DFT results

With HSEsol, we obtain for a free-standing 2D crystal of Bi₂SeTe₂ a calculated band gap of 1.31 eV.
Calculations on GaCa₄LiAs₄ in Cm (+0.8% uniaxial strain along [001]) with DFT-PBE (remark: without LO-TO splitting) yield a highest zone-center phonon frequency of 459 cm-1.
Calculations on Ir2CoPtAl4 in Cmmm with DFT (r2SCAN) yield a density of states within about 0.2 eV of the Fermi level of 0.211 states/eV per atom, a spin polarisation near the Fermi level of 41.61 % and a largest spin moment on one atom of 1.242 μB.
With SevenNet-l3i5 (machine-learned potential), we obtain for Ni₆Ir₂GeSi₇ in Pm (remark: without LO-TO splitting) a highest zone-center phonon frequency of 401 cm-1.
With rev-vdW-DF2, we obtain for SnZnO₂ in P4/nmm a density of 5.936 g/cm³, a mean distance to the nearest neighbour of 2.079 Å, a lattice constant a of 3.887 Å, a lattice constant c of 8.003 Å and a mean distance from the Zn site to its 4 nearest neighbours of 2.020 Å.
With PET-OMAD-S (machine-learned potential), we obtain for In₂AlP₂As in I-4m2 a volume of 24.5 Å³/atom.
Calculations on SbFeAl2O6 in R3 with PBE+U yield a formation energy of -2.41 eV/atom.
Calculations on ordered Hf₀.₅Ti₀.₅Si in P2₁/m (+1.2% biaxial strain in the (001) plane) with DFT (r2SCAN) yield a volume of 16.1 Å³/atom.
Calculations on ordered In₀.₅Ga₀.₅N in P-4m2 with vdW-DF2 yield a lowest optical phonon at the zone centre (negative if imaginary) of 133.5 cm⁻¹.
Calculations on NaCl-type SnSb (+2% biaxial strain in the (001) plane) with DFT (LDA) yield a volume of 28.6 Å³/atom. Experimentally, unstrained SnSb (Fm-3m) has a volume of 28.79 Å³/atom (diffraction).
With PET-OMat-S (machine-learned potential), we obtain for Ti₅C₂N₃ in I4/mmm (-3% uniaxial strain along [001]) an energy relative to the unstrained cell of 14.51 meV/atom and a uniaxial stress, positive in tension of -16.67 GPa.
With PBE+D3(BJ), we obtain for AlB₃As₄ in Imm2 a volume of 19.0 Å³/atom.
With PET-OMAD-S (machine-learned potential), we obtain for VInBa₂O₆ in P4/mmm a bulk modulus of 139 GPa.
Calculations on Fe₂Sr₂O₅ in P4/mmm (spins ferromagnetic) with DFT-PBE yield a net magnetic moment of 0.79 μB/atom.
Calculations on PbGe9 in Imm2 with GFN1-xTB (tight binding) yield a bulk modulus of 65 GPa.
With SevenNet-l3i5+D3(BJ) (machine-learned potential), we obtain for InAl5N6 in R3 a volume of 11.1 Å³/atom.